C (Fd-3m, cubic) / DFT-LDA / bulk modulus B0: 463 GPa [experiment: bulk modulus 443 GPa (diamond)]
Fe7CoPtNi5 (P4mm, tetragonal) / EAM (force field) / bulk modulus B0: 143 GPa
In3AlP3Sb (Amm2, orthorhombic) / DFT-LDA / bulk modulus B0: 66 GPa
NbS (P-6m2, hexagonal) / DFT (PBEsol) / bulk modulus B0: 199 GPa
Ta2NbN3 (P3, trigonal) / SevenNet-0 (machine-learned potential) / bulk modulus B0: 292 GPa
Ge3Si3N8 (C2) / PET-OMat-S (machine-learned potential) / bulk modulus B0: 216 GPa
InB4N4P (R3m, rhombohedral) / PET-OMat-S (machine-learned potential) / bulk modulus B0: 205 GPa
LiBiGe2O6 (P4/mmm, tetragonal) / DFT (PBE) / bulk modulus B0: 172 GPa
Al2AsSb (P-4m2, tetragonal) / DFT-LDA / bulk modulus B0: 64 GPa
Hg4S3Te (I-42m, tetragonal), Fmm2-type ordering / DFT-LDA / bulk modulus B0: 57 GPa
MgHgZn2Te4 (P-4m2, tetragonal) / MACE-MPA-0 (machine-learned potential) / bulk modulus B0: 38 GPa
RhCuAl2 (Fm-3m, cubic) / DFT (PBE) / bulk modulus B0: 156 GPa
AlB2 (P6/mmm, hexagonal), fixed MgB2 cell / DFT (PBEsol) / bulk modulus B0: 120 GPa [experiment: unstrained AlB2 (P6/mmm): bulk modulus 170 GPa]
BeTe (F-43m, cubic) / DFT (PBEsol) / bulk modulus B0: 61 GPa [experiment: bulk modulus 66.8 GPa (zinc blende (B3), powder, 300 K)]
PtPdSi2 (P2_1/m, monoclinic) / DFT (PBEsol) / bulk modulus B0: 183 GPa
GaF3 (R-3c) / DFT (PBEsol) / bulk modulus B0: 42 GPa [experiment: bulk modulus 28 GPa (powder, angle-dispersive X-ray diffraction up to 10 GPa)]
Al8C3Si3 (C2/m) / PET-OMat-S (machine-learned potential) / bulk modulus B0: 92 GPa
SnReS4 (P-6m2, hexagonal) / vdW-DF-C09 / bulk modulus B0: 62 GPa
HfZrGe2O8 (I-4) / MACE-MPA-0+D3(BJ) (machine-learned potential) / bulk modulus B0: 220 GPa
Cd3ZnTe4 (P-43m, cubic) / PBEsol+D3(BJ) / bulk modulus B0: 49 GPa
Pb2Cd2SnSe5 (R3m, rhombohedral) / PET-OMAD-S (machine-learned potential) / bulk modulus B0: 55 GPa
Bi3Fe3S8 (R-3m, rhombohedral) / MACE-MPA-0 (machine-learned potential) / bulk modulus B0: 52 GPa
CuAu-ordered Ga2PAs / PET-OMAD-S (machine-learned potential) / bulk modulus B0: 72 GPa
In3GaAs2Sb2 (R3m, rhombohedral) / vdW-DF-cx / bulk modulus B0: 48 GPa